GGA-PBEsol predicts that Ti2CAs [R-3m] has a room-temperature resistivity of 66.2 μΩ-cm.
evGW0@r2SCAN predicts that AgCuAl2Te4 [I-4] (ε_biax = +2% in the (100) plane) has a calculated minimum direct band gap of 1.966 eV.
B1WC gives Rb3NbSeTe3 [R3m] (+2.4% biaxial strain in the (0001) plane) a calculated minimum direct band gap of 2.127 eV.
r2SCAN meta-GGA gives PdPt2Al3 [P4/mmm] (using the PdNi2Al3 cell parameters) a density of electronic states g(E) within roughly 0.2 eV on either side of the Fermi level of 0.280 states/eV per atom, a Drude ħω_p (rms average over x, y and z) of 7.932 eV, a basal-plane Drude plasma energy ħω_p of 8.187 eV, an unscreened plasma frequency along c of 7.396 eV, an orientation-averaged ρλ product of 8.348 10⁻¹⁶ Ω m² and a bulk resistivity × MFP, basal plane of 7.598 10⁻¹⁶ Ω m².
GGA-PBEsol gives CuNiGe3O8 [Cm] a mean atomic volume of 10.3 Å3/atom.
GGA-PBEsol predicts that ZrMo2SiC4 [P3m1] has a second-order elastic constant C33 of 308.7 GPa, a second-order elastic constant C44 of 64.16 GPa, a ν_VRH of 0.339, a polycrystalline longitudinal elastic wave velocity vl of 7.159 km/s, an aggregate shear-wave velocity VS of 3.537 km/s and a Debye temperature derived from elastic moduli of 507.2 K.
WC gives GaHBr [C2/m] a mean atomic volume of 26.5 Å3/atom.
GGA-PBEsol predicts that ordered InP0.2As0.2Sb0.6 [Imm2] has a Debye temperature derived from elastic moduli of 213.9 K.
HISS predicts that CoRh7 [Fm-3m] (remark: not the ground state; without LO-TO splitting) has a highest optical phonon frequency at Γ of 256 1/cm.
SCAN+rVV10 gives Ba3In4O9 [R-3] (remark: doubtful) a hole effective mass (harmonic mean over directions) of 1.296 mₑ.
PET-MAD-S 1.6 (machine-learned potential) gives Ag4In [C2/m] (remark: doubtful) a mean atomic volume of 18.2 Å3/atom.
r2SCAN+D3(BJ)-ATM predicts that Nb3CN2 [P-62m] has a mean atomic volume of 11.0 Å3/atom.
PET-OMAD-S (machine-learned potential) predicts that NbRuSi [P-6m2] has a second-order elastic constant C44 of 63.77 GPa, a ν_VRH of 0.337, a polycrystalline longitudinal elastic wave velocity vl of 6.334 km/s, an aggregate shear-wave velocity VS of 3.141 km/s and a Debye temperature derived from elastic moduli of 430.2 K.
TASK predicts that K3NaMo2O8 [P-3m1] (remark: doubtful) has a hole effective mass (harmonic mean over directions) of 4.744 mₑ.
vdW-DF-cx predicts that Mg2ZrO4 [Pbam] (remark: doubtful: it includes the strain energy of another functional's geometry) has an enthalpy of formation of -3.11 eV atom⁻¹.
HSE06 hybrid DFT gives InGa2BPN3 [Cm] an electron band mass of 0.21 mₑ.
HSE06 hybrid DFT predicts that PtPd3Mn4 [I4/mmm] (uniaxial strain ∥ [100]: -1.2%) has a mean atomic volume of 15.3 Å3/atom.
vdW-DF-cx predicts that LiTaIrGa [F-43m] has a mean atomic volume of 14.4 Å3/atom.
vdW-DF-C09 predicts that tetragonal CHN (under 3 GPa) has a lowest ω_opt(Γ) (< 0 if imaginary) of 309.0 1/cm.
N12 gives B1 CaO (ε_biax = -1.6% in the (111) plane) a mean atomic volume of 13.1 Å3/atom. Experiment gives unstrained CaO (Fm-3m) a volume of 13.94 Å³/atom (298 K, diffraction).
HSE06 hybrid DFT gives SrAlSnH [P3m1] a lowest ω_opt(Γ) (< 0 if imaginary) of 104.4 1/cm.
SG4 predicts that MgZrIrGa [F-43m] has a hole effective mass (harmonic mean over directions) of 0.542 mₑ, a Hill shear modulus of 55.03 GPa, a VRH Young's modulus of 147.3 GPa, a second-order elastic constant C11 of 180.3 GPa and a second-order elastic constant C12 of 138.2 GPa.
GGA-PBEsol predicts that AgCd2GaO4 [I-42m] (remark: without LO-TO splitting) has a highest optical phonon frequency at Γ of 621 1/cm.
GGA-PBEsol predicts that AgCuAl4 [P4/mcc] (using the IrCuAl4 cell parameters) has a phonon-limited basal-plane resistivity at 300 K of 10.76 μΩ-cm, a phonon-limited resistivity along the c axis at 300 K of 8.133 μΩ-cm, an electron-phonon mass enhancement parameter λ of 0.593 and a conduction-electron mean free path at 300 K of 9.447 nm.